r2SCAN+rVV10 predicts that P2 Ru2 Sr1 (space group I4/mmm) has a ρ_calc of 6.45 g/cm³, a signed distance to the hull of all other phases (positive above) of -203 meV atom⁻¹, a cohesive energy of the solid of 5.51 eV atom⁻¹ and a density of states at the Fermi energy of 0.30 per eV per atom.
spin-polarised G0W0@r2SCAN (with PBE+U's spin-orbit coupling added) gives Ag1 Mn1 O2 (space group C2/m) (start: r²SCAN) a QP gap Eg (G0W0/r2SCAN, with spin-orbit interaction) of 1.72 eV, a splitting between majority- and minority-spin CBMs in r²SCAN-based G0W0 with spin-orbit interaction of 0.00 eV and an energy of the lowest unoccupied d level above the conduction band minimum (G0W0 on r2SCAN, with SOC) of 0.00 eV.
r2SCAN+rVV10 gives Cu1 Lu1 Se3 Sr1 (space group Cmcm) a rigidity modulus of 26 GPa and an E of 67 GPa.
r²SCAN gives As1 Tc1 (space group Pnma) a K0 of 202 GPa.
PBE predicts that CrN (chromium nitride) (space group P6₃/mmc) (treated as non-magnetic) has a K0 of 351 GPa. As measured, CrN (Pnma) has a bulk modulus of 243 GPa (zero-pressure modulus from compression).
the RPA on the volume (on PBEsol's orbitals) predicts that Li1 O4 Os1 (space group C2/m) has a RPA atomic volume of 10.51 Å^3/atom.
r²SCAN gives In1 Pd4 (space group I4/m) a mean atomic volume of 16 Å^3/atom.
r²SCAN gives Al1 F6 Li2 Rb1 (space group R-3c) a heat of formation of -3.5 eV atom⁻¹.
r²SCAN gives Mn2CoH7 (space group C2) a maximum on-site magnetic moment of 3.39 μB, a magnetisation μ0M of 0.00 T and an E(lowest non-FM order) − E(FM) of -152 meV per magnetic atom.
r²SCAN predicts that La3Lu4Th4 (space group I4/mmm) has a K0 of 41 GPa.
PBE gives SmPdSn (space group P-62m) a ρ_calc of 9.09 g/cm³, a signed distance to the hull of all other phases (positive above) of -91 meV atom⁻¹ and a density of states at the Fermi energy of 0.36 per eV per atom.
r²SCAN predicts that YZr2Nb2Fe8 (space group P6/mmm) (remark: the magnetic order is undecided) has a maximum on-site magnetic moment of 2.78 μB, a magnetisation μ0M of 0.00 T, a magnitude of the spin polarization at the Fermi level of 0.0 % and an E(lowest non-FM order) − E(FM) of -2.6 meV per magnetic atom.